- MgHgZn2Te4 (Amm2), -2% biaxial strain in the (010) plane: DFT-HSE06 atomic volume 31 Å³ per atom
- Ga1 H1 Si1 Sr1 (P3m1), +1.2% biaxial strain in the (10-10) plane: PBEsol+D3 atomic volume 18 Å³ per atom [expt.: unstrained Ga1 H1 Si1 Sr1 (P3m1): volume = 19.00 Å³/atom (diffraction)]